{"compound": "Ba1 Cu2 Se4 Ti1", "space_group": "Ama2, no. 40", "method": "HSEsol", "formation enthalpy [eV per atom]": -1.16}
{"compound": "Sb3 Si1 Zr5", "space_group": "P6_3/mcm, no. 193", "method": "r2SCAN+rVV10", "formation enthalpy [eV per atom]": -0.93}
{"compound": "Co1 Pt1 V1", "space_group": "Imm2, no. 44", "method": "r2SCAN meta-GGA", "formation enthalpy [eV per atom]": -0.32}
{"compound": "Cu3Au-type VPt3", "experimental value": "VPt3 (I4/mmm): formation enthalpy -110 kJ/mol (direct synthesis calorimetry at 1473 K)", "method": "r2SCAN meta-GGA", "formation enthalpy [eV per atom]": -0.52}
{"compound": "antifluorite Sr2Si", "experimental value": "Sr2Si (Pnma): formation enthalpy -119.1 kJ/mol (powder, 298 K, Knudsen effusion mass spectrometry and weight loss)", "method": "r2SCAN+rVV10", "formation enthalpy [eV per atom]": -0.46}
{"compound": "Ca1 Cu4 In1", "space_group": "F-43m, no. 216", "method": "r2SCAN meta-GGA", "formation enthalpy [eV per atom]": -0.18}
{"compound": "Fe3 Li3 O12 Te2", "space_group": "P1, no. 1", "method": "r2SCAN+U", "formation enthalpy [eV per atom]": -1.67}
{"compound": "Cl1 F5 Sc2", "space_group": "Amm2, no. 38", "method": "r2SCAN+rVV10", "formation enthalpy [eV per atom]": -3.93}
{"compound": "Sr2Sb2O7 weberite", "method": "HSE06 hybrid DFT", "formation enthalpy [eV per atom]": -2.15}
{"compound": "Co6 F11 O1", "space_group": "Amm2, no. 38", "method": "r2SCAN+U", "formation enthalpy [eV per atom]": -2.23}
{"compound": "K2 Pt2 Zn1", "space_group": "Ibam, no. 72", "method": "GGA-PBE", "formation enthalpy [eV per atom]": 0.03}
{"compound": "Ga1 Gd2 Ge2", "space_group": "P4/mbm, no. 127", "method": "r2SCAN meta-GGA", "formation enthalpy [eV per atom]": -0.76}
{"compound": "La6Ni4O13", "space_group": "Amm2", "method": "r2SCAN+U", "formation enthalpy [eV per atom]": -2.82}
{"compound": "Cd1 Fe4 Ni1 O8", "space_group": "R3m, no. 160", "method": "r2SCAN+U", "formation enthalpy [eV per atom]": -1.55}
{"compound": "Au2 Cl4 Pb1", "space_group": "P-1, no. 2", "method": "HSE06 hybrid DFT", "formation enthalpy [eV per atom]": -0.65}
{"compound": "BaCoO3", "space_group": "R-3m", "method": "r2SCAN meta-GGA", "formation enthalpy [eV per atom]": -1.99}